Calculations on CsAgBiCl<sub>6</sub> in C2, no. 5 with HSE06 yield a maximum absolute local magnetic moment on Ag (atomic-sphere integration) of 0.43 μB and a maximum absolute local magnetic moment on Cl (atomic-sphere integration) of 0.13 μB.
Calculations on Fe<sub>2</sub>Mo<sub>3</sub>O<sub>8</sub> in Cmc2<sub>1</sub>, no. 36 with HSE06 yield a maximum absolute local magnetic moment on Fe (atomic-sphere integration) of 3.46 μB. Measurements on Fe2Mo3O8 (P63mc) find an ordered moment of 4.6 μB (for Fe, 4.2 K, neutron powder diffraction).
With HSE06, we obtain for C<sub>12</sub>H<sub>8</sub>CuN<sub>6</sub>O<sub>7</sub> in C2/c, no. 15 a maximum absolute local magnetic moment on Cu (atomic-sphere integration) of 0.73 μB.
Calculations on double perovskite Tb<sub>2</sub>NiMnO<sub>6</sub> with HSE06 (remark: 4f moments left out) yield a maximum absolute local magnetic moment on Mn (atomic-sphere integration) of 2.70 μB and a maximum absolute local magnetic moment on Ni (atomic-sphere integration) of 1.67 μB.